1. anti-K2NiF4-type Ca4OSb2: DFT-LDA volume 24.0 Å³/atom [measured: volume 25.53 Å³/atom (diffraction)]
2. stishovite (O2Si) (space group P42/mnm, tetragonal): DFT-LDA volume 7.7 Å³/atom [measured: volume 7.77 Å³/atom (diffraction)]
3. HfSn (space group P213): DFT (PBEsol) volume 21.9 Å³/atom [measured: volume 21.88 Å³/atom (diffraction)]
4. HfZrCl8 (space group P2): SevenNet-l3i5+D3(BJ) (machine-learned potential) volume 27.5 Å³/atom
5. B2Ga3InP6 (space group C2, monoclinic): MACE-MPA-0 (machine-learned potential) volume 18.1 Å³/atom
6. CuFe2Ni (space group P4/mmm, tetragonal): DFT (PBE) volume 11.7 Å³/atom
7. HfO4Sn (space group Cmmm, orthorhombic): DFT (PBE) volume 12.7 Å³/atom
8. In4SSe3 (space group C2/m, monoclinic): PET-OMAD-S+D3(BJ) (machine-learned potential) volume 26.8 Å³/atom
9. Ga5W2 (space group P4/mbm, tetragonal): DFT (PBEsol) volume 15.9 Å³/atom
10. alpha-As2Te3: PET-MAD-S 1.6 (machine-learned potential) volume 31.2 Å³/atom [measured: volume 28.47 Å³/atom (diffraction)]
11. BaCaNb2O6 (space group P4mm, tetragonal): DFT (PBEsol) volume 13.4 Å³/atom
12. TaW3CN3 (space group P3m1): DFT (PBE) volume 10.5 Å³/atom
13. Ga4PN3 (space group P-43m): r2SCAN meta-GGA volume 13.4 Å³/atom
14. bcc Mg: r²SCAN+D3(BJ) volume 22.0 Å³/atom [measured: Mg (P63/mmc): volume 23.79 Å³/atom (diffraction)]
15. CGe4PbSi3Sn (space group Cm, monoclinic): optB88-vdW volume 22.8 Å³/atom
16. O14S2Si4Sn3Zr (space group Pm, monoclinic): MACE-MPA-0 (machine-learned potential) volume 13.3 Å³/atom
17. AsCa2Cd2I2Sb (space group Fmm2, orthorhombic): WC volume 39.3 Å³/atom
18. NbTe4 (space group P4/mcc): DFT (PBEsol) volume 28.3 Å³/atom [measured: volume 27.67 Å³/atom (diffraction)]
19. CoCu3 (space group Pm-3m): RPBE volume 12.2 Å³/atom
20. AlO3Y (space group R-3c, rhombohedral): DFT (PBEsol) volume 10.0 Å³/atom [measured: AlO3Y (P63/mmc): volume 12.34 Å³/atom (diffraction)]
21. La2Se3Y (space group Immm, orthorhombic): PET-OMAD-S (machine-learned potential) volume 25.7 Å³/atom
22. Cl2I4K2Re (space group I4/mmm, tetragonal): DFT (PBE) volume 37.7 Å³/atom
23. AlGa2N2P (space group Cm, monoclinic): MACE-MPA-0 (machine-learned potential) volume 14.1 Å³/atom
24. Cs2Hg2SSe5Y2 (space group Amm2, orthorhombic): MACE-MPA-0 (machine-learned potential) volume 32.3 Å³/atom